{"formula": "tetragonal magnesium germanium diphosphide", "sg": "#122", "xc": "r2SCAN", "E_form [eV/atom]": -0.40}
{"formula": "orthorhombic Ge2As2O", "sg": "#36", "xc": "LDA", "polycrystalline shear wave velocity [km/s]": 2.112, "Debye characteristic temperature from elastic data [K]": 256.6}
{"formula": "tetragonal CuSn2", "sg": "#140", "xc": "PBEsol", "mass density [g/cm3]": 8.202, "mean nearest-neighbor separation [Å]": 2.810, "unit cell dimension a [Å]": 6.683, "length of lattice vector c [Å]": 5.456, "average distance from the Cu site to its 10 nearest neighbors [Å]": 2.827}
{"formula": "CuTi2As3", "sg": "P-4m2", "case": "on the lattice of CuHf2As3", "xc": "PBEsol", "remark": "without LO-TO splitting", "maximum zone-center phonon frequency (no LO-TO splitting) [cm^-1]": 242}
{"formula": "MoPt3", "sg": "P63/mmc", "xc": "r2SCAN", "atomic volume [A^3/atom]": 15.2}
{"formula": "NiAs-type SnCu", "case": "-1.2% biaxial strain parallel to (10-10)", "xc": "HSE06", "remark": "doubtful: the k-mesh, or the interpolation on it, may be too coarse", "density of states N(E) averaged over approximately EF ± 0.2 eV [states/eV per atom]": 0.260, "⟨vF⟩ [10⁵ m/s]": 13.41}
{"formula": "rhombohedral AgFe2IO6", "sg": "#146", "xc": "r2SCAN+rVV10", "largest atomic spin magnetic moment [Bohr magnetons]": 3.881}
{"formula": "orthorhombic HfTi3N4", "sg": "#47", "xc": "PBEsol", "E_form [eV/atom]": -1.89}
{"formula": "orthorhombic gallium sesquioxide", "sg": "#62", "case": "in the Sc2O3 lattice", "xc": "r2SCAN", "remark": "without LO-TO splitting", "maximum zone-center phonon frequency (no LO-TO splitting) [cm^-1]": 816, "measured": "unstrained Ga2O3 (beta, monoclinic, C2/m): highest zone-centre phonon 767.3 cm⁻¹ (293 K, polarized micro-Raman)"}
{"formula": "SnHfSiGeO7", "sg": "P1", "case": "-3.6% uniaxial strain along [001]", "xc": "rev-vdW-DF2", "strain energy [meV atom⁻¹]": 5.027, "uniaxial stress σ (positive in tension) [GPa]": -3.223}
{"formula": "tetragonal Sn2Zn3Te5", "sg": "#119", "xc": "r2SCAN+D3(BJ)", "hole effective mass mh* harmonically averaged over directions [m_0]": 0.343}
{"formula": "tetragonal copper cadmium germanium sulfide", "sg": "#121", "xc": "PBEsol", "Debye characteristic temperature from elastic data [K]": 311.5}
{"formula": "Sc2InN3", "sg": "Pmmm", "xc": "r2SCAN", "atomic volume [A^3/atom]": 11.9}
{"formula": "trigonal elemental selenium", "case": "under uniaxial strain of +1% in the [0001] direction", "xc": "HSE06+D3(BJ)", "calculated band gap [eV]": 1.39, "measured": "unstrained Se (gray, helical chains, P3121): band gap 1.84 eV"}
{"formula": "tetragonal aurous chloride", "sg": "#141", "case": "ε_biax = +3% in the (001) plane, all other strains zero", "xc": "PBEsol", "strain energy [meV atom⁻¹]": 3.844, "mean biaxial stress (tension positive) [GPa]": 0.879}
{"formula": "tetragonal Pb2C", "sg": "#119", "xc": "PET-OMat-S (machine-learned potential)", "E_form [eV/atom]": 1.04}
{"formula": "orthorhombic In4GaBP6", "sg": "#21", "xc": "r2SCAN", "mass density [g/cm3]": 4.559, "mean nearest-neighbor separation [Å]": 2.325, "unit cell dimension a [Å]": 5.560, "unit cell dimension b [Å]": 17.09, "length of lattice vector c [Å]": 5.565, "P-site bond distance averaged over the first neighbor shell [Å]": 2.368}
{"formula": "Na2In2OSe3", "sg": "C2", "case": "on the lattice of Na2Ga2OSe3", "xc": "r2SCAN", "static k value": 8.6}
{"formula": "tetragonal NiZn8", "sg": "#139", "case": "in the NiAg8 lattice", "xc": "r2SCAN", "remark": "without LO-TO splitting", "maximum zone-center phonon frequency (no LO-TO splitting) [cm^-1]": 132}
{"formula": "tetragonal HfMoNb2Ge2", "sg": "#107", "xc": "PET-MAD-S 1.6 (machine-learned potential)", "remark": "doubtful: the cell is unstable against strain in DFT", "single-crystal elastic constant C11 [GPa]": 155.7, "single-crystal elastic constant C12 [GPa]": 198.2, "single-crystal elastic constant C13 [GPa]": 104.0, "single-crystal elastic constant C33 [GPa]": 329.3, "single-crystal elastic constant C44 [GPa]": 54.07}
{"formula": "orthorhombic Sr2AgAuCo2Si4", "sg": "#21", "xc": "SevenNet-l3i5 (machine-learned potential)", "atomic volume [A^3/atom]": 18.3}
{"formula": "tetragonal Na2Mg2AsSb", "sg": "#99", "xc": "LDA", "atomic volume [A^3/atom]": 24.0}
{"formula": "Zn4SSeTe2", "sg": "I-42m", "xc": "r2SCAN", "remark": "doubtful", "lattice contribution to the c-axis thermal conductivity at 300 K [W m-1 K-1]": 10.19}
{"formula": "orthorhombic Ag2CdHfSe2Te2", "sg": "#42", "xc": "HSE06", "remark": "without LO-TO splitting", "maximum zone-center phonon frequency (no LO-TO splitting) [cm^-1]": 223}
{"formula": "Cu4Sn", "sg": "I4/m", "case": "-1.6% biaxial strain in the (001) plane", "xc": "PET-MAD-S 1.6 (machine-learned potential)", "atomic volume [A^3/atom]": 13.4}
{"formula": "KNaMg2Ge4O10F2", "sg": "C2/m", "xc": "PBEsol", "electron effective mass m* [m_0]": 0.44}
{"formula": "orthorhombic Ag2CdSiS4", "sg": "#31", "xc": "PBE0-1/3", "calculated band gap [eV]": 3.57, "measured": "band gap 2.56 eV (powder, diffuse reflectance)"}
{"formula": "monoclinic Ag2TiS3", "sg": "#9", "xc": "PET-OMAD-S (machine-learned potential)", "Debye characteristic temperature from elastic data [K]": 174.0}
{"formula": "tetragonal TiTa2W3", "sg": "#123", "xc": "HSE06", "atomic volume [A^3/atom]": 16.5}
{"formula": "rhombohedral Sc2GaAl2N5", "sg": "#166", "xc": "r2SCAN", "E_form [eV/atom]": -1.42}
{"formula": "cubic CuPbBi", "sg": "#216", "case": "under an applied pressure of 3 GPa", "xc": "WC", "calculated band gap [eV]": 0.00}
{"formula": "Heusler NbRu2Al", "case": "+1.5% biaxial strain parallel to (001)", "xc": "HSE06", "remark": "doubtful", "calculated band gap [eV]": 0.24}